Simulation summary

Compound; Symmetry; Case; Theory; Remark; Result; experiment
Li2BeSiTe4; I-4, tetragonal; at 6 GPa; HISS; -; volume per atom 24 Å3/atom; -
NaBe4P3; R-3m, rhombohedral; on the lattice of NaBe4As3; HSE06 hybrid DFT; -; calculated min. direct gap 2.640 eV; -
HgZn2Te3; P3m1, trigonal; +2.4% shear strain between [1-100] and [11-20]; HSE06 hybrid DFT; without LO-TO splitting; highest phonon wavenumber at q = 0 (without LO–TO splitting) 184 cm^-1; -
ordered NbSe1.75S0.25; R3m, rhombohedral; -; HSE06+D3(BJ); -; near-Fermi-level density of states (DOS, window half-width ≈ 0.4 eV) 0.530 states/eV per atom; -
ordered Cd0.25Hg0.25Zn0.5Te; P-42m, tetragonal; -; Stillinger-Weber (force field); -; minimum optical phonon frequency ω_min at the Γ point (imaginary modes negative) 65.00 cm^-1; -
Li6PO5Br; F-43m; on the lattice of Li6PO5Cl; DFT (PBEsol); -; static εr 10; -
BiSbIn2O6; Pmn2_1, orthorhombic; +1% uniaxial strain along [001]; DFT (PBEsol); -; volume per atom 14 Å3/atom; -
ordered Hf0.5Zr0.5RuSb; P-4m2, tetragonal; -1.2% uniaxial strain along [110]; MACE-MPA-0 (machine-learned potential); -; "energy relative to the unstrained structure 1.841 meV atom⁻¹; uniaxial tensile stress (negative in compression) -2.313 GPa"; -
MgRuPb2O6; C2/m, monoclinic; -; r2SCAN meta-GGA; doubtful; minimum optical phonon frequency ω_min at the Γ point (imaginary modes negative) 54.41 cm^-1; -
ordered Si0.5Ge0.5O2; I4_1/a, tetragonal; -; r2SCAN+D3(BJ); -; "crystal density 4.165 g/cm^3; average nearest-neighbor distance 1.661 Å; lattice constant a 4.127 Å; c 15.42 Å; mean O-site bond distance (CN = 2) 1.702 Å"; -
YCuTl5; P4/mmm, tetragonal; -; r2SCAN meta-GGA; -; minimum optical phonon frequency ω_min at the Γ point (imaginary modes negative) 41.06 cm^-1; -
In3Al3P5Sb; P3m1; -; r2SCAN meta-GGA; -; "lattice constant a 4.083 Å; c 20.25 Å; crystal density 3.988 g/cm^3; average nearest-neighbor distance 2.468 Å"; -
LaSeO3H; P21/m; -; BEEF-vdW; -; calculated energy gap 2.8 eV; -
Na2CuAsS4; I-42m, tetragonal; -; DFT (PBEsol); doubtful; static εr 10; -
CsRb2BiF6; R3, rhombohedral; -; HSE06 hybrid DFT; -; ΔHf -2.7 eV per atom; -
MoAs2; C2/m, monoclinic; at 10 GPa; DFT (PBEsol); -; volume per atom 16 Å3/atom; MoAs2 (C2) at ambient pressure: volume 16.77 Å³/atom (diffraction)
ordered CsLiTe0.75Se0.25; I4mm, tetragonal; -; r2SCAN meta-GGA; -; ΔHf -1.3 eV per atom; -
InGeGaTe3; I4mm, tetragonal; +1% biaxial strain in the (100) plane; PET-OMat-S (machine-learned potential); -; volume per atom 29 Å3/atom; -
Ti2Nb3CN4; P-6m2, hexagonal; -; r2SCAN meta-GGA; -; volume per atom 11 Å3/atom; -
ordered YIn1.5Ga1.5As4; P3m1, trigonal; -; SCAN; doubtful: it includes the strain energy of another functional's geometry; ΔHf -0.5 eV per atom; -
Rh2O3(II)-type In2O3; -; -1.5% uniaxial strain along [010]; r2SCAN+D4; -; "energy relative to the unstrained structure 1.853 meV atom⁻¹; uniaxial tensile stress (negative in compression) -3.179 GPa"; -
CaZn4Te5; I-4m2, tetragonal; -; r2SCAN meta-GGA; -; ΔHf -0.7 eV per atom; -
SrSnSSe; Pmm2, orthorhombic; -; DFT (PBEsol); -; compression modulus 44 GPa; -
ordered In0.5Al0.25Ga0.25P0.5Sb0.5; Pm, monoclinic; -; DFT (PBEsol); doubtful: the gap is so narrow that the bands may be crossed or inverted; calculated energy gap 0.1 eV; -
AuSbSn; F-43m; -; PET-OMAD-S (machine-learned potential); -; minimum optical phonon frequency ω_min at the Γ point (imaginary modes negative) 91.65 cm^-1; -
HfVSe2Te2; P2/m; -; DFT-LDA; doubtful; volume per atom 23 Å3/atom; -
Ba2SrRuO6; R-3, rhombohedral; -; DFT (PBEsol); not the ground state; minimum optical phonon frequency ω_min at the Γ point (imaginary modes negative) 50.55 cm^-1; -
PtCuAg2; P4mm, tetragonal; -; r2SCAN meta-GGA; -; "crystal density 12.91 g/cm^3; average nearest-neighbor distance 2.677 Å; lattice constant a 2.836 Å; c 7.586 Å; mean Cu-site bond distance (CN = 12) 2.706 Å"; -
La2RhGe; Amm2, orthorhombic; -; r2SCAN meta-GGA; -; volume per atom 25 Å3/atom; -
NaAgSe; P6_3/mmc, hexagonal; -; HLE16; -; electron effective mass 0.17 m₀; -
In2Al2PBi3; R3m; -; GAM; -; volume per atom 35 Å3/atom; -
In3Al2AsSb4; R3m; at 1 GPa; PET-MAD-S 1.6+D3(BJ) (machine-learned potential); without LO-TO splitting; highest phonon wavenumber at q = 0 (without LO–TO splitting) 363 cm^-1; -